First-principles data

Compound, Space group, Case, Theory, Remark, E_form [eV per atom], experimental value
GeSiN2O, Cm, -, r2SCAN, doubtful: it includes the strain energy of another functional's geometry, -1.2, -
NbMoSe4, Pmma, -, r²SCAN+D3(BJ)-ATM, -, -0.9, -
Zr2O2TeS, P21, -, PBE, -, -2.2, -
Hf2InN3, Immm, -, r2SCAN, doubtful: it includes the strain energy of another functional's geometry, -1.1, -
Cs2SnBr2I4, I4/mmm, -, PBE, -, -1.3, -
Cu2ZnSnSTeSe2, P1, -, PET-OMat-S (machine-learned potential), -, -0.4, -
InAlGa2O6, Cm, -, PBEsol+D3(BJ), doubtful: it includes the strain energy of another functional's geometry, -2.1, -
Heusler Ni2MnSn, Fm-3m, -, LDA, doubtful: it includes the strain energy of another functional's geometry, -0.1, "formation enthalpy = -118.8 kJ/mol (298 K, direct reaction calorimetry)"
ScAlN2, P4/mmm, -, PET-OMAD-S+D3(BJ) (machine-learned potential), -, -1.7, -
Sn3S2Se4, C2/m, -, SevenNet-0+D3(BJ) (machine-learned potential), -, -0.5, -
InGaAl2O6, Cm, -, PBE, -, -2.3, -
In2TeS, P3m1, -, LDA, -, -0.4, -
KSnO3, P4mm, -, PBE, -, -1.2, -
YScAl3N5, Cm, -, PBEsol, -, -1.5, -
CaGa2C2, P2/m, -, PBE, -, 0.5, -
2H-GaSb, -, -, MACE-MPA-0+D3(BJ) (machine-learned potential), -, -0.1, "GaSb (F-43m): formation enthalpy = -41.9 kJ/mol, or -0.217 eV per atom"
Hf2SSe3, Pm, -, MACE-MPA-0+D3(BJ) (machine-learned potential), -, -1.5, -
MgPb3, P-6m2, -, PET-OMAD-S (machine-learned potential), -, 0.0, -
TiMoS4, Pm, -, PET-OMat-S (machine-learned potential), doubtful: it includes the strain energy of another functional's geometry, -0.9, -
Cr2Si2TeS5, -, nanosheet, LDA, not the ground state; doubtful: it includes the strain energy of another functional's geometry, -0.6, -
Ba3SrH6N2Se12, P-6, -, PW91, doubtful: it includes the strain energy of another functional's geometry, -0.5, -
SbAsI6, R3, "nanosheet, 1 layer", PBE+D3(BJ), -, -0.5, -
CsRb7O4, R3m, -, PBEsol, -, -1.0, -
Cs2SnI6, Fm-3m, -, LDA, -, -1.3, -
TaNbP2, Pc, -, r2SCAN, -, -1.1, -
Co2GaAl2, P3m1, -, PBEsol, -, -0.4, -
Sc2Ni2Sn, P4/mbm, -, PBE, -, -0.6, -
Pb10ZnCdTe12, C2/m, -, MACE-MPA-0 (machine-learned potential), -, -0.4, -
LiZnPTe3Se, P1, -, r2SCAN, doubtful: it includes the strain energy of another functional's geometry, -0.4, -
Hf2ZrSe6, C2/m, "sheet, 1 layer", rev-vdW-DF2, doubtful: it includes the strain energy of another functional's geometry, -1.3, -
Cd2Zn3S5, R3m, -, PET-MAD-S 1.6+D3(BJ) (machine-learned potential), -, -0.9, -
Sb4SSe2Te3, Cm, -, PBE+D3(BJ), -, -0.2, -